Calculations on ordered Ge<sub>1.5</sub>Si<sub>1.5</sub>N<sub>4</sub> [C2] ((010) biaxial strain, ε = +1.2%) with PBEsol yield a calculated direct gap E<sub>g</sub>,dir of 2.665 eV.
Calculations on MgLa2O4 [I4/mmm] with PBE yield a calculated direct gap E<sub>g</sub>,dir of 2.632 eV.
Calculations on SnSi<sub>6</sub>C<sub>3</sub> [Cm] (at 3 GPa) with PBEsol yield a maximum first-shell bond length around carbon of 1.916 angstrom and a volume change of -2.192 %.
Calculations on wurtzite ZnO [P63mc] (+1% uniaxial strain along [11-20]) with LDA yield a minimum optical phonon frequency ω<sub>min</sub> at the Γ point (imaginary modes negative) of 86.93 cm-1.
With r2SCAN, we obtain for CoPtNi2Si4 [Pm] a d<sub>min</sub>(Co–first shell) of 2.283 angstrom and a maximum first-shell bond length around cobalt of 2.809 angstrom.
With r2SCAN, we obtain for Ta2O5 [Pbam] a relative energy vs. the C2/c polymorph of 116.1 meV/atom.
With PBEsol, we obtain for ZrPbS [P4/nmm] (at 0.5 GPa) (remark: doubtful) a N(E<sub>F</sub>) of 0.372 states/eV per atom.
With PBEsol, we obtain for ordered Mg<sub>0.5</sub>Cd<sub>0.5</sub>S [R3m] ((0001) biaxial strain, ε = +2%) a minimum optical phonon frequency ω<sub>min</sub> at the Γ point (imaginary modes negative) of 61.45 cm-1.
Calculations on HgS [P6<sub>3</sub>/mmc] with PBE (remark: doubtful: it includes the strain energy of another functional's geometry) yield an energy relative to the P63mc (form 1) phase of 252.5 meV/atom.
With MACE-MPA-0 (machine-learned potential), we obtain for Ga4Al2P5Sb [Cm] (+1.6% biaxial strain in the (010) plane) a V/N of 22.6 Å^3/atom.
Calculations on a free-standing 2D crystal of PbCdO<sub>2</sub> (biaxially strained in plane by +1%) with MS2 yield a m<sub>e</sub>* of 0.64 m_e.
Calculations on Cs<sub>6</sub>OBr<sub>4</sub> [R-3c] ((0001) biaxial strain, ε = +0.8%) with PBEsol+D3(BJ) yield a calculated E<sub>gap</sub> of 1.80 eV.
With PBE, we obtain for AlGaO<sub>3</sub> [R32] a calculated direct gap E<sub>g</sub>,dir of 4.235 eV. When AlGaO3 (alloy, R-3c) is measured, the band gap is 6.45 eV (film, XPS energy-loss onset).
Calculations on PbCd5S2Se4 [Cm] with r2SCAN+rVV10 yield a m<sub>e</sub>* of 0.23 m_e.
With rSCAN, we obtain for LiBS<sub>2</sub> [I-42d] a calculated direct gap E<sub>g</sub>,dir of 2.849 eV.
Calculations on SbSe [Fm-3m] with PBE yield a V/N of 26.8 Å^3/atom.